First-principles data

Compound, Space group, System, Theory, Remark, Ionization potential (IP) [eV], observed
monoclinic WMoS₃Se, Cm, "sheet, 3 layers", HSE06+D3(BJ), doubtful, 6.08, -
orthorhombic Pb₃CdSeTe₃ (010) surface, Amm2, 22.0 Å film, DFT-PBEsol, -, 4.57, -
monoclinic Ta₂S₃ (110) surface, P2₁/m, 5.7 Å film, DFT-r2SCAN, -, 4.55, -
rhombohedral InAl₃N₄ (112̄0) surface, R3m, 6.4 Å film, DFT (LDA), -, 5.65, -
rhombohedral Mg₄SeTe₃ (112̄0) surface, R3m, 6.7 Å film, DFT-HSE06, -, 6.21, -
PbBrI, Pnma, "(110) surface, 10.0 Å film", HSEsol, -, 6.69, -
LiO, P-6m2, "(11-20) surface, 7.8 Å film", DFT-PBEsol, -, 3.83, -
orthorhombic Cd₄ZnS₅ (100) surface, Imm2, 6.1 Å film, SG4, -, 5.76, -
half-Heusler ZrNiGe, F-43m, "(110) surface, 8.2 Å film", DFT-HSE06, -, 3.87, -
sphalerite ZnTe (110) surface, -, 17.1 Å film, DFT (LDA), -, 5.19, ionisation energy = 5.75 eV ((110) face)
triclinic Si₂Te₂I, P1̄, "sheet, 2 layers", rVV10, -, 4.95, -
trigonal Pb₃Sn₃S₂Se₄ (101̄0) surface, P3̄m1, 7.3 Å film, vdW-DF3-opt1, -, 5.11, -
trigonal Ba₂NiF₆ (0001) surface, P3̄m1, 9.0 Å film, r²SCAN+rVV10, -, 4.57, -
orthorhombic TaO₂I, Cmcm, "sheet, 2 layers", rev-vdW-DF2, -, 5.69, -
Fr2VOF5, I4mm, "(100) surface, 12.7 Å film", DFT-PBEsol, doubtful: the cell isn't fully relaxed, 7.47, -
HgZn2Se2Te, P3m1, "(11-20) surface, 4.2 Å film", DFT-HSE06, -, 6.08, -
trigonal MgCd₂S₂Te (112̄0) surface, P3m1, 8.5 Å film, DFT-r2SCAN, -, 5.77, -
Ge₂AlTaO₆, -, "point defect Bi_Ge in a sheet, 1 in 6", HSE12, doubtful, 3.92, -
hexagonal YFBr₂, P6₃/mmc, "sheet, 1 layer", rev-vdW-DF2, -, 7.60, -
rhombohedral InBP₂ (112̄0) surface, R3m, 9.1 Å film, DFT-PBEsol, -, 4.88, -
MgZn2O3, P-3m1, "(10-10) surface, 10.4 Å film", DFT-HSE06, -, 5.98, -
orthorhombic Bi₂SSe₂ (001) surface, Pnma, 11.5 Å film, DFT-PBEsol, -, 5.40, -
hexagonal Sr₂Zn₂GeSn (112̄0) surface, P6̄m2, 4.5 Å film, r²SCAN+rVV10, -, 3.27, -
orthorhombic KNa₂P (100) surface, Pmmn, 9.8 Å film, DFT-r2SCAN, -, 3.13, -